Calculated properties

Ru2P in Pnma by rev-vdW-DF2 (remark: not checked against measurements; has imaginary modes) → heat of formation (from solid Ru and black phosphorus) -0.4 eV/atom
ZnI$_{2}$ (zinc iodide) in I4$_{1}$/acd, No. 142 by RPBE//rev-vdW-DF2 (remark: not checked against measurements) → heat of formation (from solid Zn and I₂ gas) -0.6 eV/atom
Al$_{10}$V in Fd-3m, No. 227 by r2SCAN+rVV10//rev-vdW-DF2 → heat of formation -0.1 eV/atom
NbN in P-6m2 by RPBE on r2SCAN geometries → heat of formation -0.9 eV/atom; vs lab value: NbN (phase not stated): formation enthalpy = -59 kcal/mol (298 K)
Sc$_{4}$C$_{3}$ in I-43d, No. 220 by rev-vdW-DF2 (remark: not checked against measurements) → heat of formation -0.6 eV/atom
rock-salt palladium hydride by RPBE//rev-vdW-DF2 (remark: not checked against measurements; counts from a falsely ferromagnetic state of an element; has imaginary modes) → heat of formation 0.0 eV/atom
AlPd$_{5}$ in Pnma, No. 62 by optB88-vdW//rev-vdW-DF2 (remark: counts from a falsely ferromagnetic state of an element) → heat of formation -0.5 eV/atom
NbP (niobium phosphide) in I4$_{1}$md, No. 109 by RPBE//rev-vdW-DF2 (remark: not checked against measurements) → heat of formation (from solid Nb and black phosphorus) -1.0 eV/atom
AlTi$_{2}$N in P6$_{3}$/mmc, No. 194 by PBEsol on r2SCAN geometries → heat of formation -1.3 eV/atom
Al$_{5}$Rh$_{2}$ in P6$_{3}$/mmc, No. 194 by r2SCAN+rVV10//rev-vdW-DF2 → heat of formation -0.8 eV/atom
Al$_{23}$V$_{4}$ in P6$_{3}$/mmc, No. 194 by rev-vdW-DF2 → heat of formation -0.2 eV/atom
TaSi$_{2}$ (tantalum disilicide) in P6$_{2}$22, No. 180 by RPBE on r2SCAN geometries → heat of formation -0.4 eV/atom; vs lab value: formation enthalpy = -27.9 kcal/mol, or -0.403 eV/atom (298 K)
zinc-blende aluminum phosphide in F-43m, No. 216 by rev-vdW-DF2 (remark: not checked against measurements; has imaginary modes) → heat of formation (from solid Al and black phosphorus) -0.7 eV/atom
Ni$_{2}$H in P-3m1, No. 164 by RPBE//rev-vdW-DF2 (remark: not checked against measurements) → heat of formation 0.1 eV/atom; vs lab value: NiH0.5 (alloy): formation enthalpy = -2.2 kJ/mol (298 K, calorimetry)
Ta$_{2}$N (ditantalum nitride) in P-31m, No. 162 by optB86b-vdW on r2SCAN geometries → heat of formation -1.0 eV/atom; vs lab value: formation enthalpy = -270.7 kJ/mol (298.15 K, combustion bomb calorimetry)
HfP$_{2}$ (hafnium diphosphide) in Pnma, No. 62 by optB88-vdW//rev-vdW-DF2 (remark: not checked against measurements) → heat of formation (from solid Hf and black phosphorus) -0.9 eV/atom
Ti$_{3}$P in P4$_{2}$/n, No. 86 by RPBE//rev-vdW-DF2 (remark: not checked against measurements) → heat of formation (from solid Ti and black phosphorus) -0.9 eV/atom
NiSi$_{2}$ (nickel disilicide) in Fm-3m, No. 225 by r2SCAN+rVV10//rev-vdW-DF2 → heat of formation -0.4 eV/atom; vs lab value: formation enthalpy = -94.2 kJ/mol (298 K)
D88 Zr$_{5}$Si$_{3}$ by rev-vdW-DF2 → heat of formation -0.8 eV/atom; vs lab value: formation enthalpy = -613 kJ/mol
D022 niobium trialuminide in I4/mmm, No. 139 by optB88-vdW//rev-vdW-DF2 → heat of formation -0.4 eV/atom
TaH2 in Fm-3m by rev-vdW-DF2 (remark: not checked against measurements) → heat of formation -0.1 eV/atom
Nb$_{2}$N (diniobium nitride) in P-31m, No. 162 by r2SCAN+rVV10 on rescaled r2SCAN geometries → heat of formation -1.1 eV/atom; vs lab value: formation enthalpy = -255.6 kJ/mol (298.15 K, combustion bomb calorimetry)
Al$_{2}$Hf$_{3}$ in P4$_{2}$/mnm, No. 136 by rev-vdW-DF2 → heat of formation -0.3 eV/atom
C15 Zn$_{2}$Zr in Fd-3m, No. 227 by r2SCAN+rVV10//rev-vdW-DF2 (remark: not checked against measurements) → heat of formation -0.4 eV/atom; vs lab value: formation enthalpy = -148 kJ/mol, or -0.512 eV/atom (298 K)
Zr2Zn in I4/mmm by rev-vdW-DF2 (remark: not checked against measurements; has imaginary modes) → heat of formation -0.2 eV/atom
orthorhombic ruthenium diboride by RPBE//rev-vdW-DF2 (remark: not checked against measurements; has imaginary modes) → heat of formation -0.3 eV/atom
MoP$_{2}$ (molybdenum diphosphide) in Cmc2$_{1}$, No. 36 by RPBE//rev-vdW-DF2 (remark: not checked against measurements) → heat of formation (from solid Mo and black phosphorus) -0.5 eV/atom
TiZn16 in Cmcm by rev-vdW-DF2 (remark: not checked against measurements) → heat of formation -0.1 eV/atom
HfN (hafnium nitride) in Fm-3m, No. 225 by r2SCAN+rVV10 on rescaled r2SCAN geometries → heat of formation -2.0 eV/atom; vs lab value: formation enthalpy = -88.2 kcal/mol (B1, 298 K)
cubic tantalum carbide by optB88-vdW//rev-vdW-DF2 (remark: not checked against measurements) → heat of formation -0.6 eV/atom; vs lab value: formation enthalpy = -144.1 kJ/mol, or -0.7467 eV/atom (compiled thermochemical value)
θ-copper dialuminide in I4/mcm, No. 140 by optB88-vdW//rev-vdW-DF2 → heat of formation -0.2 eV/atom; vs lab value: formation enthalpy = -9.75 kcal/mol, or -0.141 eV/atom (298 K)
NbBr5 in Pnma by optB88-vdW//rev-vdW-DF2 (remark: not checked against measurements) → heat of formation (from solid Nb and Br₂ gas) -1.2 eV/atom